[r2SCAN+U] monoclinic Li3NiCoMnO6 (C2): cell parameter a = 4.962 Å, lattice parameter b = 8.574 Å, lattice constant c = 5.014 Å, β angle = 109.40 °
[DFT-r2SCAN] orthorhombic Ba2BiFeS5 (barium bismuth iron sulfide) (Pnma): longitudinal elastic wave velocity = 3.52 km s⁻¹, speed of sound (shear) = 2.02 km s⁻¹, Debye temperature T_D = 220 K
[AM05] cubic Ba4Ag3Ge20 (barium silver germanide) (Pm-3n): cell volume per atom = 23.4 Å^3/atom [measured: volume 23.59 Å³/atom (diffraction)]
[revPBE+D3] monoclinic KEuSiS4 (P21): formation energy from the elements = -1.39 eV per atom
[DFT-HSE06] cubic perovskite KNiF3: cell parameter a = 4.031 Å [measured: a = 4.015 Å (cubic perovskite)]
[r2SCAN+rVV10] C15 YFe2: spin moment of yttrium = 0.55 μ_B, spin moment of iron = 2.56 μ_B [measured: ordered moment 1.77 μB (cubic, for Fe, from net magnetization and neutron Y moment)]
[r2SCANh] brown phase BaNd2CuO5: cell volume per atom = 14.5 Å^3/atom [measured: volume 14.49 Å³/atom (diffraction)]
[revTPSS] CdI2-type MgI2 (remark: it relaxed far from the starting structure): cell parameter a = 4.179 Å, lattice constant c = 8.695 Å [measured: a = 4.14 Å (CdI2 type)]
[PBE0] 2H-MoSe2 (remark: of the electrons alone, at long wavelengths): refractive index (RI) = 3.24, birefringence Δn = 1.66 [measured: refractive index 3.26 (2H, at 400 nm, Kramers-Kronig reflectivity), size of the birefringence 1.44 (layered, uniaxial, at 1550 nm, optically negative, spectroscopic ellipsometry)]
[r2SCANh] orthorhombic Ba2GdInSe5 (barium gadolinium indium selenide) (Cmc21): calculated energy band gap = 2.17 eV [measured: band gap 2.24 eV (diffuse reflectance)]
[BLYP] monoclinic Ba2CuTeO6 (C2/m) (remark: it relaxed far from the starting structure): highest Γ phonon frequency (with NAC) = 621 1/cm
[PBE0] tetragonal BiCuOSe (P4/nmm): calculated direct band gap = 1.89 eV
[DFT-r2SCAN] VOCl (Pmmn): calculated energy band gap = 0.87 eV [measured: band gap 2.0 eV (bulk)]
[r2SCAN-L] cubic AlN (aluminum nitride) (F-43m) (remark: without LO-TO splitting): highest Γ-point phonon frequency = 662 1/cm [measured: AlN (F-43m): highest zone-centre phonon 646 cm⁻¹ (film, infrared spectroscopic ellipsometry)]
[optB86b-vdW] Cr3Ir (Pm-3n): cell parameter a = 4.633 Å [measured: a = 4.668 Å (diffraction)]
[PBE+D3] rock-salt KF (remark: without LO-TO splitting): highest Γ-point phonon frequency = 183 1/cm [measured: highest zone-centre phonon 185.8 cm⁻¹]